Calculated properties

1. Na2UO4 [Pbam]: DD-r2SCANH+SOC computed band gap 4.84 eV
2. orthorhombic barium disilicide [Pnma, #62]: DFT (r2SCAN) computed band gap 1.04 eV; vs measured: band gap = 1.3 eV
3. triclinic C18H10Cl2 [P-1, #2], at a pressure of 1 GPa: HISS computed band gap 1.84 eV
4. monoclinic Cu3AsS4 [Pc, #7]: HSEsol computed band gap 0.00 eV; vs measured: Cu3AsS4 (Pmn21): band gap = 1.24 eV
5. rhombohedral strontium orthovanadate [R-3m, #166], +3% biaxial strain parallel to (0001), zero out-of-plane strain: hybrid DFT (HSE06) computed band gap 5.31 eV; vs measured: unstrained Sr3V2O8 (rhombohedral, R-3m): optical gap = 3.85 eV (fundamental absorption boundary, optical absorption)
6. Ca3SiO [Pnma], at 1.5 GPa: hybrid DFT (HSE06) computed band gap 0.60 eV; vs measured: Ca3SiO (Pnma) at ambient pressure: band gap = 0.87 eV (powder, diffuse reflectance)
7. trigonal Ba3CaHf2Se8 [P-3m1, #164]: M05-2X computed band gap 5.01 eV
8. chalcopyrite copper gallium sulfide [I-42d, #122], +0.75% [100] uniaxial strain: hybrid DFT (HSE06) computed band gap 2.19 eV; vs measured: unstrained CuGaS2 (chalcopyrite, I-42d): band gap = 2.44 eV
9. monoclinic CH7N7O4 [Pc, #7]: HISS computed band gap 4.41 eV
10. rhombohedral Zr3WSe8 [R-3m, #166]: hybrid DFT (HSE06) computed band gap 0.00 eV
11. TiAgCuAl [F-43m]: SCAN computed band gap 0.00 eV
12. InTe2 [Pa-3]: HSE06+D3(BJ) computed band gap 0.00 eV
13. CdBi2O4 [C2/m]: DFT (r2SCAN) computed band gap 1.96 eV
14. tetragonal MgCu2F12 [P-4m2, #115], fixed MgAu2F12 cell: r2SCAN+D3(BJ) computed band gap 0.69 eV
15. CaLiSb2 [I4/mmm]: hybrid DFT (HSE06) computed band gap 0.00 eV
16. MnS2 [P-3m1], +3.6% biaxial strain in the (0001) plane, other dimensions held: MVS computed band gap 0.00 eV; vs measured: unstrained MnS2 (Pa-3): band gap = 2.0 eV (approximate value quoted from Zhou et al.)
17. hexagonal NaScAsH [P63mc, #186]: DFT (LDA) computed band gap 0.41 eV
18. monoclinic Ba2GeTe4 [P21/m, #11]: hybrid DFT (HSE06) computed band gap 1.22 eV
19. Mg4BC [P3m1]: HSE12s computed band gap 0.00 eV
20. orthorhombic Ga5Al2N7 [Imm2, #44], Imm2 chemical order, 48% hetero-pairs: hybrid DFT (HSE06) computed band gap 3.60 eV
21. AsF3 [Ama2]: GW (G₀W₀@HSE06) computed band gap 9.51 eV
22. cubic MnRhCoGe [F-43m, #216], +1% [111] uniaxial strain: DFT-PBEsol computed band gap 0.00 eV
23. Ag2HgSiS3Se [Cm]: DFT (r2SCAN) computed band gap 0.68 eV
24. tetragonal ordered Cd0.5Hg0.5O [I-42d, #122]: hybrid DFT (HSE06) computed band gap 0.00 eV